{"compound": "BeZnSn2As4", "space_group": "I-4", "system": "on the lattice of BeCdSn2As4", "method": "DFT (r2SCAN)", "mean NN distance [Å]": 2.443, "average Zn-site bond length (4 nearest neighbors) [Å]": 2.505}
{"compound": "Ca2CuO3", "space_group": "Immm", "system": "-3% uniaxial strain along [100]", "method": "hybrid DFT (HSE06)", "remark": "without LO-TO splitting", "highest optical phonon frequency at Γ [cm-1]": 642, "expt.": "unstrained Ca2CuO3 (Immm): highest zone-centre phonon 670 cm⁻¹ (powder, FTIR transmission)"}
{"compound": "Ga2OTi6", "space_group": "No. 225", "method": "MS1", "ΔEf [eV/atom]": -0.92}
{"compound": "GeSe2", "space_group": "No. 140", "system": "on the lattice of PbSe2", "method": "DFT (r2SCAN)", "mean density of states in a window of roughly ±0.2 eV centred on EF [states/eV per atom]": 0.071}
{"compound": "Al2Ga3InP6", "space_group": "No. 25", "method": "DFT (r2SCAN)", "V/N [Å³ per atom]": 21.2}
{"compound": "Mg2NiO3", "space_group": "No. 164", "method": "rigid-ion Morse (force field)", "V/N [Å³ per atom]": 9.4}
{"compound": "PdPtRhZr", "space_group": "No. 47", "method": "BEEF-vdW", "ΔEf [eV/atom]": -0.85}
{"compound": "ordered SrZn1.5Cd0.5O3", "space_group": "No. 5", "method": "hybrid DFT (HSE06)", "computed direct band gap [eV]": 2.467}
{"compound": "AgCu2Pt", "space_group": "No. 10", "method": "DFT-LDA", "V/N [Å³ per atom]": 13.4}
{"compound": "H2NaP", "space_group": "No. 44", "method": "hybrid DFT (HSE06)", "computed direct band gap [eV]": 3.030}
{"compound": "Ge6Nb2Ta", "space_group": "No. 21", "method": "PET-OMat-S (machine-learned potential)", "lowest zone-center optical phonon frequency (negative if imaginary) [cm-1]": 93.50}
{"compound": "LiSeTeY", "space_group": "No. 156", "method": "PET-MAD-S 1.6 (machine-learned potential)", "ΔEf [eV/atom]": -1.75}
{"compound": "3R-CuGaO2", "method": "hybrid DFT (HSE06)", "computed direct band gap [eV]": 3.797, "expt.": "CuGaO2 (Pna21): optical gap 1.47 eV (at an unstated temperature, by diffuse reflectance, on a powder)"}
{"compound": "ordered K0.25Rb0.75BrF", "space_group": "No. 38", "method": "SevenNet-l3i5 (machine-learned potential)", "θD from the mean sound velocity [K]": 156.6}
{"compound": "AlB2P2Sb", "space_group": "No. 156", "method": "SCAN", "harmonic average of the effective mass of holes over crystal directions [m_e]": 0.279}
{"compound": "InAl3N2As2", "space_group": "P3m1", "system": "+1% biaxial strain in the (11-20) plane", "method": "DFT (r2SCAN)", "V/N [Å³ per atom]": 17.7}
{"compound": "BaMgO2", "space_group": "No. 123", "method": "hybrid DFT (HSE06)", "remark": "doubtful: the cell and its end members may not have kept one structure", "ΔH_mix relative to MgO (Fm-3m) and BaO (Fm-3m) [meV per atom]": 663.3}
{"compound": "PdIr2Si2", "space_group": "P-3m1", "method": "DFT (PBEsol)", "mean density of states in a window of roughly ±0.2 eV centred on EF [states/eV per atom]": 0.551, "C11 [GPa]": 315.6, "C12 [GPa]": 214.1, "C13 [GPa]": 179.4, "C44 [GPa]": 17.91, "direction-averaged Drude plasma frequency [eV]": 5.012}
{"compound": "ordered Mg0.5Zn0.5S", "space_group": "No. 156", "system": "+2% uniaxial strain along [1-100]", "method": "hybrid DFT (HSE06)", "computed direct band gap [eV]": 3.570}
{"compound": "Hf2NbSe2Te4", "space_group": "No. 156", "method": "HSE06+D3(BJ)", "ΔEf [eV/atom]": -0.98}
{"compound": "Sr2As2O2Te2Se", "space_group": "C2/m", "method": "DFT (r2SCAN)", "V/N [Å³ per atom]": 24.3}
{"compound": "Ru4PtAl5", "space_group": "P4/mmm", "method": "DFT (r2SCAN)", "computed bandgap [eV]": 0.00}
{"compound": "Ba3N3Ta", "space_group": "No. 63", "method": "hybrid DFT (HSE06)", "computed bandgap [eV]": 1.11}
{"compound": "cubic Cu3N", "system": "+1.6% biaxial strain in the (110) plane", "method": "PBEsol+U", "lowest zone-center optical phonon frequency (negative if imaginary) [cm-1]": 84.85}